## C (Fd-3m)
LDA results
mean clamped-ion dielectric constant: 5.749
n_avg (long-wavelength limit, mean over directions): 2.398
birefringence n∥ − n⊥ relative to the optic axis: 0.000
observed: electronic permittivity 5.7, refractive index 2.417 (diamond, visible light); C (graphite, P63/mmc): size of the birefringence 0.5 (single crystal)

## AlGa2PAs2 (P3m1), -0.75% biaxial strain in the (11-20) plane
GGA-PBEsol results
remark: doubtful
mean clamped-ion dielectric constant: 11.27
n_avg (long-wavelength limit, mean over directions): 3.357